We ran r2SCAN+rVV10 on ZrCr4Co in P4/mmm (remark: doubtful: the run may have ended in a false, metastable or unconverged electronic or spin state) and found that its formation energy is 0.27 eV per atom. As measured, Cu3SbSe4 (I-42m) has a formation enthalpy of -178 kJ/mol, or -0.231 eV per atom (at 298 K, by electromotive force measurements). When Cu3SbSe4 in I-42m is calculated with LDA (remark: doubtful: it includes the strain energy of another functional's geometry), the formation energy is 0.00 eV per atom. When RbAgSiH6 in P312 is calculated with PBEsol+D3(BJ), the formation energy is 0.09 eV per atom. Experiment gives In2Te3 (cubic, F-43m) a formation enthalpy of -191.6 kJ/mol (298 K). When the indium telluride In2Te3 in F-43m is calculated with r2SCAN+rVV10, the formation energy is -0.36 eV per atom.